Computed values

Ca2Mg3In (R-3m, #166)
functional: DFT-PBEsol
lattice constant a: 6.050 Å
lattice constant c: 15.09 Å

quartz (SiO2) (P3121, #152), (0001) surface plane, 5.5 Å film
functional: LAK
ionization potential: 8.65 eV
observed: SiO2 (amorphous): ionisation energy = 9.4 eV

wurtzite-derived MgGeN2, neutral N vacancy defect (site 2 of 2), 32-atom cell
functional: DFT-PBEsol
net spin moment of the cell: 1 μB
largest spin moment on one atom: 0.079 μB

GeC3 (P-4m2, #115)
functional: GFN1-xTB (tight binding)
remark: doubtful: the cell and its end members may not have kept one structure
energy of mixing from Ge and C in the Fd-3m structure: 1199 meV/atom

zinc-blende CdO
functional: DFT-PBE
volume: 17.1 Å³/atom
observed: CdO (Fm-3m): volume = 12.94 Å³/atom (diffraction)

Hf2ZrS6 (C2/m, #12)
functional: PBE+D3(BJ)
bulk modulus: 39 GPa

layered perovskite K2MnF4(001) surface, 6.6 Å film
functional: DFT-PBEsol
largest spin moment on one atom: 4.108 μB

CaCd2P2(11-20) surface (P-3m1, #164), 8.6 Å film
functional: PBEsol+D3(BJ)
ionization potential: 4.35 eV